## orthorhombic Sc3VN4 (space group Cmmm), (0 1 0) surface plane
r2SCAN meta-GGA results
surface energy: 1.38 J/m2

## monoclinic NaSn2 (space group C2/m)
r2SCAN meta-GGA results
computed band gap: 0.08 eV

## tetragonal La8SnBi5 (space group I-4)
r2SCAN meta-GGA results
volume: 34.7 Å³/atom

## cubic Ca24Hf3RuO32 (space group Pm-3m)
HSE06 hybrid DFT results
computed band gap: 2.35 eV

## tetragonal Be8Cd7PbGe16P32 (space group I-4)
r²SCANh results
computed band gap: 0.50 eV

## trigonal Hf6CO (space group P-31c), (11-22) surface plane
r²SCAN+rVV10 results
work function: 4.01 eV

## Hf3MoC4 (space group R-3m), interstitial S
r2SCAN meta-GGA results
remark: with one C atom pushed out of its site, with the framework broken
binding energy of one added S atom: -1.75 eV

## SrCaMgWO6 (space group Pc), (011) surface
r2SCAN meta-GGA results
surface energy: 1.37 J/m2

## hexagonal Er3CuGa2Al3 (space group P-62m)
r2SCAN meta-GGA results
density: 7.59 g/cm³
energy above competing phases: -50 meV/atom
states at Fermi level: 0.46 per eV per atom

## cubic Zr2C (space group Pn-3m), spin polarization neglected
r2SCAN meta-GGA results
volume: 20.2 Å³/atom

## AgSbTe2 (space group R-3m)
r²SCAN+rVV10 results
volume: 27.9 Å³/atom
observed: AgSbTe2 (P4/mmm): volume = 27.91 Å³/atom (293 K, diffraction)

## orthorhombic Hf2B3 (space group Cmcm)
r2SCAN meta-GGA results
volume: 11.1 Å³/atom